Simulation summary

- B2 AuZn (Pm-3m), under an applied pressure of 10 GPa: DFT-PBEsol N(E) within ~0.2 eV of EF 0.230 states/eV per atom, mean magnitude of the group velocity on the Fermi surface 14.65 10⁵ m/s, direction-averaged Drude plasma frequency 9.697 eV, (ρλ)_avg over directions 7.894 10⁻¹⁶ Ω m²
- Pt2La (Fd-3m), keeping the Mg2La lattice: DFT (LDA) (remark: doubtful) N(E) within ~0.2 eV of EF 0.465 states/eV per atom
- ordered W0.5Mo0.5Ge2 (P4/mmm): DFT (r2SCAN) N(E) within ~0.2 eV of EF 0.194 states/eV per atom, direction-averaged Drude plasma frequency 2.439 eV, Drude ħω_p (ab-plane component) 2.227 eV, intraband plasma frequency ωp (E ∥ c) 2.816 eV, (ρλ)_avg over directions 47.70 10⁻¹⁶ Ω m², ρλ figure of merit for basal-plane transport 57.08 10⁻¹⁶ Ω m²
- YHg (Pm-3m): BLYP N(E) within ~0.2 eV of EF 1.138 states/eV per atom, mean magnitude of the group velocity on the Fermi surface 3.143 10⁵ m/s
- Li2AgIn (F-43m): DFT (r2SCAN) N(E) within ~0.2 eV of EF 0.310 states/eV per atom, mean magnitude of the group velocity on the Fermi surface 10.83 10⁵ m/s
- rock-salt titanium(IV) carbide: DFT-PBEsol N(E) within ~0.2 eV of EF 0.150 states/eV per atom, mean magnitude of the group velocity on the Fermi surface 5.642 10⁵ m/s, modulus of rigidity (Hill average) 188.0 GPa, isotropic Young's modulus in the Voigt–Reuss–Hill (VRH) scheme 456.8 GPa, stiffness matrix element C11 555.7 GPa, stiffness matrix element C12 122.2 GPa [experimental value: shear modulus 186 GPa (face centered cubic), Young's modulus 430 GPa (298 K), C11 500 GPa (cubic, single crystal, 298 K), C12 113 GPa (cubic, single crystal, 298 K)]
- LiAlSi (P4/nmm): DFT-PBE N(E) within ~0.2 eV of EF 0.161 states/eV per atom
- rock-salt hafnium(III) nitride: optB88-vdW N(E) within ~0.2 eV of EF 0.307 states/eV per atom, mean magnitude of the group velocity on the Fermi surface 10.91 10⁵ m/s, direction-averaged Drude plasma frequency 9.201 eV, (ρλ)_avg over directions 6.580 10⁻¹⁶ Ω m² [experimental value: HfN (Fm-3m): plasma energy 8.09 eV (film, 295 K, Drude-Lorentz fit to published optical spectra)]